Calculated properties

Formula  Symmetry  Case  Method  Remark  Result  measured
AgK5Se3  P-62m  +1.5% biaxial strain in the (0001) plane  PBEsol  -  calculated bandgap 1.01 eV  -
indium monosulfide  Pnnm  -  PBEsol  doubtful: it relaxed to a cell whose proportions differ from the given one's by over 8%  V/N 23.1 Å3/atom  volume = 23.29 Å³/atom (diffraction)
SnSi3O8  P-4m2  -  SevenNet-0 (machine-learned potential)  -  lowest Γ-point phonon frequency excluding acoustic modes (imaginary reported as negative) -132.1 cm⁻¹  -
TiScN2  Pmmn  -2% uniaxial strain along [010]  PBE  -  V/N 10.3 Å3/atom  -
SrZrO3  Pnma  -3% uniaxial strain along [010], other dimensions held  r2SCAN  doubtful  hole eff. mass (directional harmonic avg.) 3.142 m₀  -
Ta2AsP  Imm2  -2% biaxial strain in the (001) plane  RPBE  -  mean density of states in a window of roughly ±0.2 eV centred on EF 0.126 states/eV per atom  -
tellurium trioxide  R-3c  -3% biaxial strain in the (0001) plane  PBEsol  -  strain-induced change in total energy 10.13 meV atom⁻¹; average in-plane normal stress (+ tensile, − compressive) -4.532 GPa  -
ZrSSe  C2/m  -  rev-vdW-DF2  doubtful  conduction-band effective mass 0.46 m₀  -